Calculated properties

Experimentally, unstrained SiO2 (P42/mnm) has a highest zone-centre phonon of 966.2 cm⁻¹ (Raman).
Q: What does non-SCC DFTB (tight binding) give for SiO2 (I41/amd) (-1.6% uniaxial strain along [100]) (remark: without LO-TO splitting)?
A: The highest zone-center phonon frequency is 1095 cm⁻¹.

Task: estimate the r2SCAN result for InFeMo2O8 (P1).
Answer: largest spin moment on one atom 3.730 μB

Q: What does PET-OMAD-S (machine-learned potential) give for trigonal In9 Lu2 Sc1 (P-3m1)?
A: The lowest optical phonon at the zone centre (negative if imaginary) is 36.58 cm⁻¹.

Task: estimate the PET-OMAD-S (machine-learned potential) result for trigonal O8 Pb1 Si1 Ti2 (P3m1) (at 2 GPa).
Answer: volume 23.8 Å³ per atom

Task: estimate the PBEsol result for hexagonal B4 N3 P1 (P-6m2).
Answer: hole mass (harmonic mean over directions) 0.075 m_e

When Ge1 Mg1 N2 (Pna21) is measured, the band gap is 4.28 eV (film, optical transmittance).
Task: estimate the HSE06 result for rhombohedral Ge1 Mg1 N2 (R3m).
Answer: theoretical smallest direct gap 1.447 eV

Q: What does GFN1-xTB (tight binding) give for cubic S3 W1 (Pm-3m)?
A: The volume is 25.4 Å³ per atom.

Task: estimate the PBE result for monoclinic Au6 Bi1 In4 Sn1 (C2/m) (remark: without LO-TO splitting).
Answer: highest zone-center phonon frequency 138 cm⁻¹

As measured, S1 Zn1 (phase not stated) has a band gap of 3.68 eV (300 K, direct).
Task: estimate the vdW-DF-cx result for hexagonal S1 Zn1 (P63/mmc).
Answer: theoretical band gap 0.56 eV

Task: estimate the PBEsol result for alpha-YbH2 (+2% [100] uniaxial strain, lateral dimensions fixed) (remark: doubtful).
Answer: longest distance from Yb to its first shell of neighbours 2.510 Å

Task: estimate the PBE result for rhombohedral As1 In4 P1 Sb2 (R3m) (biaxial ε∥ = -1%, (0001) plane).
Answer: energy relative to the unstrained cell 1.859 meV/atom and mean in-plane stress, positive in tension -0.934 GPa

Task: estimate the AM05 result for rhombohedral Ag1 Cu1 Pd1 Sn1 (R3m) (remark: doubtful: it includes the strain energy of another functional's geometry).
Answer: formation energy -0.18 eV per atom

Measurements on Al1 O3 Sc1 (Pnma) find a volume of 9.30 Å³/atom (diffraction).
Q: What does PBEsol give for rhombohedral Al1 O3 Sc1 (R32)?
A: The volume is 10.0 Å³ per atom.

Experimentally, unstrained LiTaO3 (R3c) has a band gap of 4.7 eV.
Q: What does HSE06@PBE give for ferroelectric LiTaO3 (biaxial ε∥ = -1.2%, (11-20) plane)?
A: The theoretical band gap is 5.70 eV.

Q: What does PBE+D3(BJ) give for ZrReS4 (P-6m2)?
A: The volume is 19.3 Å³ per atom.

Q: What does PBEsol give for tetragonal As1 B2 O8 P1 (I-4)?
A: The theoretical band gap is 4.90 eV.